DFT results

HSE06 run on B1 Mn1 Pb1 (P21/m), parallel (FM) spin order finished: N(E) within ~0.4 eV of EF = 0.344 states/eV per atom, spin polarization near EF = -4.38 %, largest local magnetic moment (spin contribution) = 3.461 μB
r2SCAN run on As1 Ba1 Cd1 F1 (P4/nmm), -0.75% [001] uniaxial strain finished: average electron effective mass = 0.25 m0
HSE06 run on As1 B4 P3 (R3m) finished: average electron effective mass = 0.30 m0
PBEsol run on As3 Be4 Cs1 (P4/mmm) finished: hole effective mass (harmonic mean over directions) = 0.245 m0
LDA+U run on Al5 Co1 Gd1 (P4/mmm) finished: magnetization M = 1.0 μB per atom
HSE06 run on Ag3 C4 N4 Na1 S4 (P1) finished: theoretical band gap Eg = 3.9 eV
HSEsol run on Co6 Ga1 Mn5 (Cmmm) (remark: doubtful: the cell isn't fully relaxed) finished: average volume per atom = 13 Å3/atom
PET-MAD-S 1.6 (machine-learned potential) run on InAgTeSe (P2/m) finished: wavenumber of the lowest-lying optical phonon at the Brillouin zone centre (negative if imaginary) = -25.56 cm^-1
PBEsol run on Hf1 O8 Ta1 Ti2 (C2/m), under biaxial strain of +3% in the (001) plane finished: N(E) within ~0.4 eV of EF = 0.497 states/eV per atom, spin polarization near EF = 49.75 %, largest local magnetic moment (spin contribution) = 0.375 μB, E_strain = 18.84 meV/atom, ⟨σ∥⟩ (tension positive) = 9.163 GPa
r2SCAN+D3(BJ) run on HfZr2S3Se3 (Cm), +1.6% biaxial strain in the (001) plane finished: lattice constant a = 19.59 angstrom, length of lattice vector b = 3.775 angstrom, unit-cell parameter c = 5.972 angstrom, crystal density = 5.220 g cm⁻³, mean nearest-neighbor separation = 2.601 angstrom, minimum distance from Zr to its nearest neighbors = 2.572 angstrom
GFN1-xTB (tight binding) run on niobium disulfide (R-3m), under biaxial strain of +1.2% in the (0001) plane finished: average volume per atom = 16 Å3/atom
r2SCAN-L run on Lu2 O1 Sn1 (P4/nmm), +4.5% [110] uniaxial strain finished: N(E) within ~0.2 eV of EF = 0.130 states/eV per atom
HSE06 run on α-SnSe (Pnma), +1.12% shear strain between [010] and [001] finished: theoretical band gap Eg = 1.1 eV; vs lab value: unstrained SnSe (Pnma): band gap = 0.88 eV (polycrystal, 95% dense, UV-Vis-NIR reflectance)
r2SCAN+D3(BJ) run on Sn2Zr2S7Se (P3m1) finished: enthalpy of formation = -1.2 eV/atom
PBEsol run on Au3 Nb1 (Pmmn) finished: wavenumber of the lowest-lying optical phonon at the Brillouin zone centre (negative if imaginary) = 61.41 cm^-1
N12-SX run on C1 N2 Ti2 W1 (I4mm), at p = 8 GPa finished: theoretical band gap Eg = 0.0 eV
PBEsol run on Fe3 Pd4 Si1 (I4/mmm) (remark: not the ground state; doubtful) finished: N(E) within ~0.4 eV of EF = 1.107 states/eV per atom
r2SCAN+D3(BJ) run on krypton (P63/mmc), ε = +2% along [1-100], all other strain components zero finished: hole effective mass (harmonic mean over directions) = 2.329 m0, E_strain = 0.319 meV/atom, stress along the uniaxial loading direction (positive for tension) = 0.105 GPa
r2SCAN run on LaRu2Zn2C (P4/mmm) finished: lattice constant a = 4.111 angstrom, unit-cell parameter c = 5.610 angstrom, crystal density = 8.473 g cm⁻³, mean nearest-neighbor separation = 2.336 angstrom
r2SCAN run on In2Al2NAs3 (Pmm2) finished: enthalpy of formation = -0.5 eV/atom
HSEsol run on indium oxide (Cmc21), under biaxial strain of +3% in the (001) plane finished: theoretical band gap Eg = 2.5 eV; vs lab value: In2O3 (Ia-3): optical gap = 3.75 eV (undoped)
r2SCAN+D3(BJ)-ATM run on Cd1 K2 O4 Ti1 (I-4), under +3.38% shear between [001] and [110] finished: average electron effective mass = 0.71 m0
r2SCAN run on Ta10FeCo (I4/mmm) finished: magnetization M = 0.1 μB per atom
MACE-MPA-0 (machine-learned potential) run on S6 Se4 Sn3 W2 (P3m1) (remark: doubtful: it includes the strain energy of another functional's geometry) finished: enthalpy of formation = -0.3 eV/atom